ordered Hf₃Zr₀.₅Ti₀.₅N (Fm-3m) was studied in MS-B86bl, where its V/N equals 17.8 Å3/atom.
ordered WSe₀.₅Te₁.₅ (Pm) was studied in r²SCAN+D3(BJ), where its V/N equals 25.3 Å3/atom.
Within B1WC, wurtzite ZnO (P63mc) is found to have a V/N of 11.7 Å3/atom. In experiments on it, the volume is 11.90 Å³/atom (298 K, diffraction).
Sn₂GeSe₆ (C2/m) was studied in rev-vdW-DF2, where its V/N equals 25.2 Å3/atom.